Calculated properties

1. cerium(III) vanadium(III) oxide [Pm-3m]: TPSS density of states within about 0.2 eV of the Fermi level 1.582 states/eV per atom, spin polarisation near the Fermi level 90.56 %
2. VSnS4 [P2/m]: PBE+D3(BJ) volume 19.5 Å³ per atom
3. SrSnS3 [Pnma], +1.5% uniaxial strain along [100]: PBE+D3(BJ) calculated band gap 0.69 eV
4. MgCu2 [I4/mmm], -3% uniaxial strain along [100]: GGA-PBE density of states within about 0.2 eV of the Fermi level 0.323 states/eV per atom, mean Fermi velocity 10.46 10⁵ m/s, uniaxial stress, positive in tension 0.350 GPa
5. ScNbO4 [Cmc21]: GGA-PBE (remark: doubtful) hole mass (harmonic mean over directions) 1.706 m_e
6. NbMoN2 [P-3m1], P = 10 GPa: PET-OMAD-S (machine-learned potential) volume 9.9 Å³ per atom
7. Pt3Ni3Al2 [Pmmm], under biaxial strain of +2.4% in the (001) plane: EAM (force field) volume 13.6 Å³ per atom
8. SnCdS2 [P-6m2]: rev-vdW-DF2 mean electron effective mass 0.20 electron masses
9. Ga2PAs [Cm], -3% (100) biaxial strain, out-of-plane dimension fixed: GFN1-xTB (tight binding) energy relative to the unstrained cell 21.11 meV/atom, mean in-plane stress, positive in tension -5.232 GPa
10. face-centered cubic gold: GGA-PBE volume 17.9 Å³ per atom [lab value: volume 16.96 Å³/atom (diffraction)]
11. Hf2Zr3O10 [I4/mmm]: GGA-PBEsol lattice constant a 3.569 Å, lattice constant c 25.24 Å, density 8.164 g/cm³, mean distance to the nearest neighbour 2.182 Å
12. wurtzite boron monophosphide: PET-OMat-S (machine-learned potential) bulk modulus 157 GPa [lab value: BP (diamond-like, F-43m): bulk modulus 174 GPa]
13. rock-salt scandium(III) nitride, under biaxial strain of +1.2% in the (001) plane: r2SCANh calculated band gap 0.91 eV [lab value: unstrained ScN (Fm-3m): band gap 0.9 eV]
14. Ce3InO [Pm-3m]: MACE-MPA-0 (machine-learned potential) (remark: without LO-TO splitting) highest zone-center phonon frequency 332 cm⁻¹
15. HfNiGe2Si2 [C2]: r²SCAN volume 15.5 Å³ per atom
16. Hf2Zr3S7Se3 [P3m1], under biaxial strain of -3% in the (0001) plane: rev-vdW-DF2 energy relative to the unstrained cell 21.40 meV/atom, mean in-plane stress, positive in tension -4.923 GPa
17. PdNi [R-3m], +2% (0001) biaxial strain, out-of-plane dimension fixed: WC density of states within about 0.2 eV of the Fermi level 1.625 states/eV per atom, mean Fermi velocity 2.806 10⁵ m/s, spin polarisation near the Fermi level -79.95 %, largest spin moment on one atom 0.831 μB, energy relative to the unstrained cell 16.48 meV/atom, mean in-plane stress, positive in tension 9.206 GPa
18. Hf2SnSiO8 [I-4m2], [110] axis strained uniaxially by -1.2%: GGA-PBEsol calculated smallest direct gap 3.266 eV
19. ZrTiN2 [P4/mmm]: PET-OMat-S (machine-learned potential) bulk modulus 255 GPa
20. VMnAs [P4/nmm], under biaxial strain of +1.5% in the (100) plane: PET-OMat-S (machine-learned potential) volume 14.4 Å³ per atom [lab value: unstrained VMnAs (P4/nmm): volume 14.97 Å³/atom (diffraction)]
21. Cu2Ni [I4/mmm]: GGA-PBE (remark: doubtful) density of states within about 0.2 eV of the Fermi level 0.677 states/eV per atom
22. In3AlP4 [Cm], -2.4% uniaxial strain along [001]: GLLB-SC calculated band gap 2.09 eV [lab value: In3AlP4 (alloy, P63mc): band gap 2.05 eV (nanostructure, 300 K, cathodoluminescence)]
23. Sc5AlN6 [Cm]: GGA-PBE (remark: doubtful: it includes the strain energy of another functional's geometry) formation energy -1.69 eV per atom
24. SrTe2 [I4/mcm]: GGA-PBEsol elastic constant C44 21.82 GPa, Poisson's ratio (Hill average) 0.259, longitudinal speed of sound in a polycrystal 3.388 km/s, transverse speed of sound in a polycrystal 1.932 km/s, elastic Debye temperature 198.4 K